At the r2SCAN+rVV10 level, Ag2AlCd3 (P63/mmc, No. 194) shows an average volume per atom of 18.4 A^3/atom. In the lab, BaNiO2 (Cmcm) shows a volume of 15.58 Å³/atom (diffraction). According to r2SCAN+rVV10, BaNiO2 (Cmcm, No. 63) has an average volume per atom of 15.4 A^3/atom. At the the RPA on the rivals' mixture (on r2SCAN's orbitals) level, H2LiP3 (Cc, No. 9) shows a RPA energy relative to competing phases of 33 meV per atom. At the r2SCAN level, Ag7Ga6Te13 (C2, No. 5) shows a volumetric mass density of 5.89 g cm⁻³, a ΔE vs. competing phases of 12 meV per atom, a cohesion energy of 2.87 eV per atom and a DOS at EF of 0.23 per eV per atom. According to r2SCAN, a (112) slab of Ag3Sc (I4/mmm, No. 139) has a surface formation energy of 1.16 J m⁻². At the r2SCAN+rVV10 level, I3LiZn (P1, No. 1) shows a net magnetic moment μ of 0.00 μB per atom. According to r2SCAN, NaS3Sc2 (P63/mmc, No. 194) has an average volume per atom of 19.4 A^3/atom. At the derived from HSE06, and from the study of self-trapping (r2SCAN, with the carrier's self-interaction removed), with any spin-orbit correction level, Ga18Mg11S36 (P1, No. 1) shows a computed energy gap, corrected for any spin-orbit coupling, minus the depth of the self-trapped hole (STH) state measured from the VBM of 1.43 eV.